Computed values

A thin film exposing the (111) face of TiCo$_{3}$ (ca. 8 Å thick, outermost cobalt exchanged for rhodium) was studied in r2SCAN (remark: doubtful), where its E$_{vac}$ − E$_{F}$ equals 5.01 eV.
ThTe$_{2}$I$_{2}$ [C2/m] was studied in r²SCAN+D3(BJ), where its average layer-to-layer distance equals 7.290 Å.
Cu3Ni5 [I4/mmm] was studied in r2SCAN (remark: doubtful), where its DOS near E$_{F}$ (about ±0.4 eV) equals 0.988 states/eV per atom and its spin polarization near the Fermi level equals -61.80 %.
Within PBE, Sn substituting for Sb (site 1 of 2) in Ga3AsSb2 [P3m1] (1 in 8) is found to have a length of lattice vector a of 4.277 Å, a c of 10.57 Å, an average nearest-neighbor distance at the 4-coordinate dopant site of 2.636 Å and a volume change per atom of -0.060 %.
A P-on-As substitution in CuPt-ordered GaAs$_{0.5}$Sb$_{0.5}$ [R3m] (1 out of 7) was studied in r2SCAN, where its energy of substitution equals 0.07 eV.
Within MACE-MPA-0+D3(BJ) (machine-learned potential), ordered GaTe$_{0.5}$Se$_{0.25}$S$_{0.25}$ [P3m1] is found to have a formation energy from the elements of -0.46 eV atom⁻¹.
GaAs(110) (4.0 Å slab) was studied in rev-vdW-DF2, where its electron affinity equals 3.90 eV. Measurements on it find an electron affinity of 4.07 eV (single crystal, (110) face, photoelectric threshold minus gap).
Within PBEsol, GaAlNP(11-20) [P3m1] (7.0 Å slab) is found to have an electron affinity of 4.08 eV.
Li$_{2}$CoTiO$_{4}$ [C2/m] was studied in PBE, where its largest local spin magnetic moment μ$_{spin}$ equals 2.468 μB.
A Bi-on-Sn substitution in ordered Sn$_{0.5}$Si$_{1.5}$GeC [R3m] (1 out of 4) was studied in rSCAN, where its DOS near E$_{F}$ (about ±0.4 eV) equals 0.163 states/eV per atom.
MnSiSb$_{2}$(11-20) [P3m1] (5.9 Å slab) was studied in LDA, where its mean nearest-neighbour (NN) spacing equals 2.402 Å, its slab thickness between the outermost nuclei equals 4.088 Å and its minimum atomic pair distance r$_{min}$ equals 1.875 Å.
ordered W$_{0.5}$Mo$_{0.5}$(010) [Cmmm] (8.9 Å slab) was studied in PBEsol, where its DOS near E$_{F}$ (about ±0.2 eV) equals 0.838 states/eV per atom.
Within PBEsol, ZrO2 [Pca21] is found to have a length of lattice vector a of 5.258 Å, a lattice parameter b of 5.054 Å, a c of 5.073 Å, a mass density of 6.070 g/cc, a mean nearest-neighbour (NN) spacing of 2.068 Å and a minimum atomic pair distance r$_{min}$ of 2.037 Å. As measured, it has a = 5.26, b = 5.068, c = 5.077 Å (diffraction, on the paper's own axes). As measured, ZrO2 (phase not stated) has a density of 5.73 g/cm³ (298 K).
A sheet of SiH [P-3m1] (2 layers) was studied in r²SCAN+D3(BJ), where its electron affinity equals 2.92 eV.
Y$_{3}$C$_{2}$I [P-3m1] was studied in HSEsol (remark: doubtful: the step to a band edge, which was taken from another method's bands, may not hold here), where its calculated direct gap E$_{g}$,dir equals 1.013 eV.
InN(11-20) (5.3 Å slab) was studied in PBE+D4, where its calculated band gap E$_{g}$ equals 0.43 eV. As measured, bulk InN (P63mc) has a band gap of 0.7 eV (approximate).